First-principles data

Formula & Symmetry & Case & experimental value & Theory & Volume [Å³ per atom] \\
\hline
Sr4PtO6 & R-3c & - & volume = 14.81 Å³/atom (diffraction) & r²SCAN & 14.9 \\
B2 Ba2 Cl1 O6 Yb1 & P2_1/m & - & volume = 15.70 Å³/atom (diffraction) & r²SCAN & 15.7 \\
VTiO3 & C2/c & randomly mixed alloy & - & r2SCAN+U & 10.5 \\
Gd0.5Ho0.5TaO4 & P2/c & randomly mixed alloy & - & r²SCAN & 12.3 \\
N1 W1 & Cm & - & N1 W1 (P-6m2): volume = 10.23 Å³/atom (diffraction) & r²SCAN & 10.9 \\
As26 Ga27 N1 & P1 & - & - & r²SCAN & 22.2 \\
Y0.25Gd1.75O3 & Ia-3 & randomly mixed alloy & - & r²SCAN & 15.6 \\
Sc0.75Lu1.25O3 & Ia-3 & randomly mixed alloy & - & r²SCAN & 13.1 \\
O3 Pr1 V1 & P2_1/c & - & O3 Pr1 V1 (Pm-3m): volume = 11.77 Å³/atom (diffraction) & r2SCAN+U & 12.0 \\
Mo3 S4 & P-1 & - & Mo3 S4 (R-3): volume = 18.99 Å³/atom (diffraction) & r²SCAN & 16.3 \\
Ba2LaNb0.25Bi0.75O6 & C2/m & randomly mixed alloy & - & r²SCAN & 16.8 \\
Ru0.25Ti0.75O2 & P4_2/mnm & randomly mixed alloy & - & r²SCAN & 10.5 \\